DFT results

With revTPSS, we obtain for D022 NbAl<sub>3</sub> (I4/mmm) a formation energy per atom of -0.43 eV atom⁻¹.
With revPBE+D3, we obtain for cubic MnGa<sub>4</sub> (Im-3m) a mean atomic volume of 16.9 Å³ per atom.
Calculations on corundum-type Cr<sub>2</sub>O<sub>3</sub> with DFT-HSE06 (remark: of the electrons alone, at long wavelengths) yield an index of refraction of 2.29 and a birefringence of 0.0408. As measured, it has a refractive index of 2.5 (at 671 nm).
With BEEF-vdW, we obtain for garnet-type Co<sub>3</sub>Al<sub>2</sub>Si<sub>3</sub>O<sub>12</sub> (remark: in its own antiferromagnetic order) a magnetization M of 0.00 μB/atom.
Calculations on orthorhombic Tl<sub>2</sub>Cu<sub>2</sub>SnS<sub>4</sub> (Ibam) with vdW-DF3-opt2 yield a mean atomic volume of 22.6 Å³ per atom. In experiments on it, the volume is 22.58 Å³/atom (175 K, diffraction).
Calculations on C15 ScAl<sub>2</sub> with DFT-PBEsol yield a formation energy per atom of -0.49 eV atom⁻¹. Experimentally, it has a formation enthalpy of -141.6 kJ/mol, or -0.4892 eV/atom (reaction calorimetry).
With vdW-DF2, we obtain for Ni31Si12 (P321) a mean atomic volume of 11.9 Å³ per atom. Experiment gives Ni31Si12 (P321) a volume of 11.01 Å³/atom (diffraction).
Calculations on cubic GaV<sub>4</sub>S<sub>8</sub> (F-43m) with B3LYP yield a calculated direct band gap of 1.71 eV. Measurements on GaV4S8 (F-43m) find a band gap of 0.26 eV (cubic lacunar spinel, single crystal, 300 K, infrared reflectivity).
With BEEF-vdW, we obtain for dolomite CaMg(CO3)2 (R-3) a formation energy per atom of -2.19 eV atom⁻¹. When CaMg(CO3)2 (R-3) is measured, the formation enthalpy is -2333 kJ/mol, or -2.4179 eV/atom (dolomite, 298.15 K).
With LAK, we obtain for tetragonal YbPO<sub>4</sub> (I4<sub>1</sub>/amd) a formation energy per atom of -3.12 eV atom⁻¹. As measured, it has a formation enthalpy of -1937 kJ/mol, or -3.346 eV/atom (powder, 298 K, oxide-melt drop solution calorimetry).
Calculations on Cs2AgVS4 (Fddd) with vdW-DF-cx yield a formation energy per atom of -1.04 eV atom⁻¹.
With AM05, we obtain for monoclinic ErCl<sub>3</sub> (C2/m) (remark: it relaxed far from the starting structure) a unit cell dimension a of 6.850 Å, a unit-cell parameter b of 11.864 Å, a length of lattice vector c of 9.977 Å and a β of 103.25 °.
Calculations on orthorhombic GeSe with r2SCAN+D3 (remark: D3 may have made this false) yield a mean atomic volume of 23.9 Å³ per atom. As measured, it has a volume of 22.91 Å³/atom (diffraction).
With DD-RSH-CAM with spin-orbit coupling, we obtain for tetragonal CsAuCl<sub>3</sub> perovskite (I4/mmm) (structure relaxed with r2SCAN+rVV10) a calculated direct band gap of 1.24 eV.
With rev-vdW-DF2, we obtain for half-Heusler GdPdBi a bulk modulus B<sub>0</sub> of 80 GPa.
Calculations on YBCO (Ba2YCu3O7) with B3LYP yield a mean atomic volume of 13.9 Å³ per atom. Measurements on it find a volume of 13.33 Å³/atom (diffraction).
With vdW-DF3-opt2, we obtain for tetragonal CuAs<sub>2</sub>O<sub>4</sub> (P4<sub>2</sub>/mbc) a calculated direct band gap of 1.10 eV.
Calculations on monoclinic NaNiO<sub>2</sub> with r2SCAN+rVV10 yield a bulk modulus B<sub>0</sub> of 137 GPa. Measurements on it find a bulk modulus of 119.6 GPa (monoclinic Jahn-Teller distorted layered, 290 K, high-pressure neutron powder diffraction).
Calculations on body-centered orthorhombic BeH<sub>2</sub> with DFT-PBEsol yield a G (polycrystalline average) of 27.9 GPa, a polycrystalline Young's modulus E of 62.9 GPa, a Poisson's ratio of a randomly oriented polycrystal of 0.128, a stiffness matrix element C11 of 55.0 GPa, a stiffness matrix element C12 of 3.0 GPa and a stiffness matrix element C13 of 3.5 GPa.
With B3LYP, we obtain for orthorhombic PrLuSe<sub>3</sub> (Cmcm) a unit cell dimension a of 4.093 Å, a unit-cell parameter b of 13.375 Å and a length of lattice vector c of 10.079 Å. As measured, it has a = 4.005, b = 12.996, c = 9.865 Å (193 K, diffraction, on the paper's own axes).
Calculations on γ′-Ni3Al (Pm-3m) with revPBE+D3 yield a v<sub>L</sub> of 6.64 km s⁻¹, a shear wave velocity of 3.65 km s⁻¹ and a characteristic Debye temperature Θ of 537 K. When it is measured, the Debye temperature is 467 K (Cu3Au type, calorimetric, from fit over 10 to 15 K, heat capacity).
Calculations on α-CuGaO<sub>2</sub> with r2SCAN+rVV10 yield a unit cell dimension a of 2.954 Å and a length of lattice vector c of 17.128 Å. As measured, CuGaO2 (R-3m) has a = 2.98, c = 17.1 Å (delafossite).
Calculations on CdP4 (P21/c) with DFT-HSE06 yield a mean atomic volume of 20.7 Å³ per atom. In the lab, it shows a volume of 20.67 Å³/atom (diffraction).
Calculations on orthorhombic BaY<sub>2</sub>ZnO<sub>5</sub> (Pnma) with r2SCAN0 yield a unit cell dimension a of 12.276 Å, a unit-cell parameter b of 5.683 Å and a length of lattice vector c of 7.044 Å. As measured, it has a = 7.07, b = 12.337, c = 5.709 Å (orthorhombic green phase (BaY2CuO5 type), (Pbnm setting, x-ray powder Rietveld refinement, on the paper's own axes).
With PBE0, we obtain for KCN (Pmmn) a G (polycrystalline average) of 5.86 GPa, a polycrystalline Young's modulus E of 15.7 GPa and a Poisson's ratio of a randomly oriented polycrystal of 0.335.
With BEEF-vdW, we obtain for Na3WO4Cl (P4/nmm) a mean atomic volume of 17.5 Å³ per atom. When it is measured, the volume is 16.83 Å³/atom (293 K, diffraction).
Calculations on cubic Laves phase LaAl2 (Fd-3m) with BLYP yield a unit cell dimension a of 8.289 Å. In the lab, it shows a = 8.18 Å (C15 (Cu2Mg type), diffraction).
With optB88-vdW, we obtain for cubic Ru<sub>2</sub>VGe (Fm-3m) a unit cell dimension a of 6.025 Å.
Calculations on tetragonal Cs<sub>2</sub>Ag<sub>2</sub>TiS<sub>4</sub> (P4<sub>2</sub>/mcm) with r2SCANh yield a formation energy per atom of -1.23 eV atom⁻¹.
With HSEsol, we obtain for L12 FePd<sub>3</sub> (Pm-3m) a formation energy per atom of -0.31 eV atom⁻¹. When it is measured, the formation enthalpy is -0.1658 eV/atom (high-temperature direct synthesis calorimetry).
With optB86b-vdW, we obtain for A7 Sb a G (polycrystalline average) of 27.5 GPa, a polycrystalline Young's modulus E of 67.0 GPa, a Poisson's ratio of a randomly oriented polycrystal of 0.218, a stiffness matrix element C11 of 96.4 GPa, a stiffness matrix element C12 of 23.0 GPa and a stiffness matrix element C13 of 23.7 GPa. In experiments on it, the shear modulus is 19.61 GPa (polycrystal, 298 K), the Young's modulus is 80 GPa (293 K), the Poisson's ratio is 0.33 (rhombohedral, polycrystal, derived from measured elastic moduli), the C11 is 101 GPa (α-As type), the C12 is 34.5 GPa (single crystal, 295 K) and the C13 is 27.6 GPa (α-As type).
Calculations on tetragonal ZrSiO<sub>4</sub> (I4<sub>1</sub>/amd) with DFT-PBEsol yield a G (polycrystalline average) of 101 GPa, a polycrystalline Young's modulus E of 264 GPa, a Poisson's ratio of a randomly oriented polycrystal of 0.300, a stiffness matrix element C11 of 403 GPa, a stiffness matrix element C12 of 67.2 GPa and a stiffness matrix element C13 of 150 GPa. Experimentally, it has a shear modulus of 98.5 GPa (zircon, 293 K, resonant ultrasound spectroscopy), a Young's modulus of 195 GPa (zircon, 298 K), a Poisson's ratio of 0.25 (zircon, 298 K), a C11 of 423.7 GPa (ultrasonic pulse superposition and phase comparison), a C12 of 70.3 GPa (ultrasonic pulse superposition and phase comparison) and a C13 of 149 GPa (zircon, single crystal, 298 K, nonmetamict).